Au12InSi (R-3, #148) by r2SCAN (remark: doubtful: it relaxed to a cell whose proportions differ from the given one's by over 8%) -> optical reflectance for 589 nm light 74.48 %, 589 nm refractive index 1.493, optical extinction coefficient at a wavelength of 589 nm 4.146, 193 nm refractive index 1.459, optical extinction coefficient at a wavelength of 193 nm 1.701
Bi4Si3O12 (I-43d, #220), Re(Bi), on 1 of 8 sublattice sites by r2SCAN -> calculated HOMO-LUMO gap 0.929 eV
(100) CaIrNiP2 surface (I-4m2, #119), 5.9 Å thick layer by r2SCAN+rVV10 -> near-Fermi-level density of states (DOS, window half-width ≈ 0.2 eV) 0.491 states/eV per atom
CuTi2O5 (C2/c, #15), neutral Va(Cu), periodic cell with 32 atoms by HISS (remark: doubtful) -> calculated maximum bandgap in the neighbourhood of the Fermi energy 0.979 eV
TiS3 (P2_1/m, #11) by rVV10 -> lattice parameter a 5.049 Å, b-axis length 3.440 Å, unit-cell edge length c 8.869 Å; vs measured: a = 4.973, b = 3.405, c = 8.815 Å (powder XRD at room temperature, on the paper's own axes)
Sr3CoZnO6 (R-3c, #167), In(Zn), on 1 of 4 sublattice sites by r2SCAN (remark: doubtful: the run may have ended in a false, metastable or unconverged electronic or spin state) -> near-Fermi-level density of states (DOS, window half-width ≈ 0.4 eV) 0.268 states/eV per atom, spin polarization near EF -90.46 %
Mo2STe3 (Pmn2_1, #31), nanosheet, 1L nanosheet by rev-vdW-DF2 -> E_form -0.35 eV atom⁻¹
ScRuIn, thin (10-10)-oriented layer, ca. 11 Å thick, in the ordered crystal's own setting, outermost In sites occupied by Ge by HSE03 -> vacuum work function 4.21 eV